Simulation summary

crystal; symmetry; system; theory; remark; result; observed
Nb2Ta4C3; P3m1; -; LDA; -; density of states within about 0.2 eV of the Fermi level 0.260 states/eV per atom; -
Mn2ScB6; Immm; -; PBEsol; -; net magnetic moment 0.1 μB/atom; -
LaRu2AsP; I4mm; -; PBEsol; -; "elastic constant C33 94.28 GPa; elastic constant C44 67.18 GPa; Poisson's ratio (Hill average) 0.254; longitudinal speed of sound in a polycrystal 4.943 km/s; transverse speed of sound in a polycrystal 2.837 km/s; elastic Debye temperature 360.4 K"; -
Cu4Co3Ti3; P3m1; -; PBEsol; -; "lattice constant a 2.565 Å; lattice constant c 21.69 Å; density 7.723 g/cm³; mean distance to the nearest neighbour 2.513 Å"; -
NpCl3; P63/m; +0.5% uniaxial strain along [0001]; HSE06; -; calculated band gap 3.1 eV; -
Pd9CoMn2; P4/mmm; -; PBEsol; -; net magnetic moment 1.0 μB/atom; -
ZrSeTe; P21/m; -; r2SCAN+D3(BJ); -; "density 5.736 g/cm³; mean distance to the nearest neighbour 2.752 Å"; -
CrInFBrCl; Pmm2; no spin; SOGGA; -; density of states within about 0.2 eV of the Fermi level 1.786 states/eV per atom; -
KTaO3; Pm-3m; -; HSE06; -; calculated smallest direct gap 4.160 eV; smallest direct gap = 4.15 eV (295 K, spectroscopic ellipsometry)
SnCoZn2; P63/mmc; -; MS-PBEl; doubtful: it includes the strain energy of another functional's geometry; formation energy 0.0 eV/atom; -
La2ZnC2; I4/mmm; on the lattice of MgLa2C2; AM05; -; density of states within about 0.2 eV of the Fermi level 0.646 states/eV per atom; -
LiYO2; P63/mmc; -; HSE06; -; "calculated smallest direct gap 4.901 eV; median energy of the optical transitions 10.81 eV"; -
pyrite titanium dioxide; -; -; HSE06; -; "onset of strong absorption (10 per μm) 3.646 eV; reflectance at 589 nm 22.95 %; refractive index at 589 nm 2.839; extinction coefficient at 589 nm 0.000; refractive index at 193 nm 1.998; extinction coefficient at 193 nm 1.210"; TiO2 (anatase, I41/amd): refractive index = 2.49 (visible)
Pt2SnSe6; C2/m; -; rev-vdW-DF2; -; volume 24 Å³/atom; -
chromium monoboride; Cmcm; +4.5% shear strain between [001] and [100]; optB88-vdW; -; "density of states within about 0.2 eV of the Fermi level 0.659 states/eV per atom; mean Fermi velocity 3.401 10⁵ m/s"; -
C14 TaCo2; P63/mmc; +2.4% biaxial strain in the (10-10) plane; PBEsol; -; volume 13 Å³/atom; unstrained TaCo2 (Fd-3m): volume = 12.59 Å³/atom (diffraction)
ordered Ta1.5Nb0.5O3; P-1; +2.4% uniaxial strain along [100]; r2SCAN; -; volume 14 Å³/atom; -
Hg6S5Se; P31m; -; Stillinger-Weber (force field); -; lowest optical phonon at the zone centre (negative if imaginary) 52.96 cm⁻¹; -
Pd2MgO3; C2/m; -; r2SCAN; -; mean distance from the Pd site to its 6 nearest neighbours 2.314 Å; -
ordered MgSi0.5Ge0.5O3; P1; -0.75% uniaxial strain along [001]; PBEsol; doubtful: it relaxed to a cell whose proportions differ from the given one's by over 8%; calculated band gap 0.6 eV; -
BiBaSbO6; P312; -; PBEsol; without LO-TO splitting; highest zone-center phonon frequency 622 cm-1; -
orthorhombic silicon disulfide; Ibam; -; rev-vdW-DF2; doubtful: it relaxed to a cell whose proportions differ from the given one's by over 8%; calculated band gap 2.5 eV; -
wolframite-type iron tungstate; -; +2.25% biaxial strain in the (001) plane; r2SCAN; -; net magnetic moment 0.7 μB/atom; -
ordered Ga0.6Al0.4P0.8Sb0.2; Imm2; +3% biaxial strain in the (001) plane; PET-OMAD-S (machine-learned potential); -; volume 22 Å³/atom; -
Zr2O; P42/mnm; -; HSE06; -; calculated band gap 0.0 eV; -
Ni4Co5Rh; P3m1; -1.5% biaxial strain in the (0001) plane; PBEsol; -; "density of states within about 0.2 eV of the Fermi level 1.088 states/eV per atom; spin polarisation near the Fermi level -55.54 %; largest spin moment on one atom 1.744 μB; energy relative to the unstrained cell 8.236 meV/atom; mean in-plane stress, positive in tension -8.193 GPa"; -
Cu8Ni2RhRu; I4/mmm; -; PBEsol; -; "density of states within about 0.4 eV of the Fermi level 0.900 states/eV per atom; shear modulus (Hill average) 64.42 GPa; Young's modulus (Hill average) 174.2 GPa; elastic constant C11 262.3 GPa; elastic constant C12 156.0 GPa; elastic constant C13 177.2 GPa"; -
Ni2Pt3GeSi4; Amm2; -; PBEsol; -; volume 14 Å³/atom; -
PbSi4C4Sn; Cm; -; PBEsol; -; density of states within about 0.2 eV of the Fermi level 0.156 states/eV per atom; -
Nb2WCo4Ni; Pmmm; -; PBEsol; -; density of states within about 0.2 eV of the Fermi level 0.925 states/eV per atom; -
GaPtTiLi; F-43m; -; MACE-MPA-0 (machine-learned potential); -; volume 14 Å³/atom; -
reidite (ZrSiO4); I41/a; +0.75% biaxial strain in the (110) plane; r2SCAN; -; "hole mass (harmonic mean over directions) 1.630 m_e; energy relative to the unstrained cell 1.320 meV/atom; mean in-plane stress, positive in tension 3.218 GPa"; -